cubic perovskite KMgF3 (Pm-3m): calculated and measured properties

Debye temperature. Calculations give 527.6 K with PBE and 528.5 K with SevenNet-0 (machine-learned potential). In the lab it is 557 K (perovskite, single crystal, 298 K, from elastic constants, from Hill average velocities, ultrasonic pulse), 556.5 K (cubic perovskite, 293 K, from elastic constants, from room-temperature elastic constants, Hill average, ultrasonic pulse), 547 K (295 K, from elastic constants, from the room-temperature average sound velocity listed by Poirier) and 570 K (120 K, from elastic constants, VRH average of Reshchikova's).

Highest zone-center phonon (calculated without LO-TO splitting). Calculations give 377.8 cm⁻¹ with RPBE, 521.8 cm⁻¹ with LDA, 493.8 cm⁻¹ with PBEsol+D3(BJ), 429.2 cm⁻¹ with PBE and 456.8 cm⁻¹ with SevenNet-l3i5+D3(BJ) (machine-learned potential). Measurements give 456.7 cm⁻¹ (single crystal, infrared reflectivity at room temperature), 498 cm⁻¹ (cubic perovskite, highest of three infrared-active f1u modes, infrared absorption) and 457 cm⁻¹ (at room temperature, by far-infrared reflectivity, on a single crystal).

Volume. Calculations give 13.31 Å³/atom with SevenNet-l3i5 (machine-learned potential), 13.31 Å³/atom with PET-OMat-S (machine-learned potential), 12.45 Å³/atom with r2SCAN+D4, 12.32 Å³/atom with PBEsol+D3(BJ), 11.94 Å³/atom with LDA, 12.63 Å³/atom with r2SCAN, 12.98 Å³/atom with PBE+D3(BJ), 13.33 Å³/atom with SevenNet-0 (machine-learned potential), 14.1 Å³/atom with RPBE, 13.29 Å³/atom with PBE, 12.72 Å³/atom with PET-OMAD-S (machine-learned potential), 12.94 Å³/atom with SevenNet-l3i5+D3(BJ) (machine-learned potential), 12.63 Å³/atom with PBEsol and 13.3 Å³/atom with MACE-MPA-0 (machine-learned potential). In the lab it is 12.70 Å³/atom (diffraction).